First-principles data

B3N2P (space group Cm), (010) surface, 6.7 Å film / PBE / electron affinity: 5.56 eV
Ga3PAs2 (space group P63mc), (10-10) surface, 6.8 Å film / PBE / electron affinity: 3.85 eV
monoclinic Bi4S3Te3 (space group C2/m), 2D slab, 2 layers thick / LDA / electron affinity: 5.32 eV
monoclinic GeSiO4 (space group P21/c), (001) slab, 7.1 Å slab / SCAN / electron affinity: 4.03 eV
beta-gallium(III) oxide, (100) slab, 6.1 Å slab / PBE+D4 / electron affinity: 5.12 eV; vs experimental value: electron affinity = 4 eV (single crystal, (100) face, photoemission spectroscopy)
rhombohedral In2Ga3As5 (space group R3m), (11-20) slab, 4.1 Å slab / PBE / electron affinity: 3.48 eV
SnGeO4 (space group I-4m2), (100) surface, 7.8 Å film / AM05 / electron affinity: 5.01 eV
rhombohedral thallium arsenic selenide (space group R3m), (11-20) slab, 4.9 Å slab / WC / electron affinity: 2.69 eV
CdI2-type platinum diselenide, 2D slab, 2 layers thick / PBEsol / electron affinity: 4.65 eV
AgCoO2 (space group R-3m), (11-20) surface, 7.1 Å film / r2SCAN / electron affinity: 4.57 eV
silicon nitride, thin (0001)-oriented layer, ~7 Å thick, outermost N replaced by P / PBEsol / electron affinity: 4.37 eV
SnGeSe2, 2D slab / rev-vdW-DF2 / electron affinity: 4.12 eV
4H-tin(IV) sulfide, 2D slab, 2 layers thick / PBE+D3(BJ) / electron affinity: 5.29 eV; vs experimental value: SnS2 (P-3m1): electron affinity = 4.24 eV
monoclinic WMoS2Se2 (space group Pm), 2D slab, 2 layers thick / PBE / electron affinity: 3.89 eV
aluminum arsenide, (110) slab, 18.1 Å slab / r2SCAN / electron affinity: 4.38 eV; vs experimental value: AlAs (zincblende, F-43m): electron affinity = 3.5 eV (298 K)
orthorhombic Cd3SeS2 (space group Imm2), (100) slab, 6.3 Å slab / HSE06@PBE / electron affinity: 3.89 eV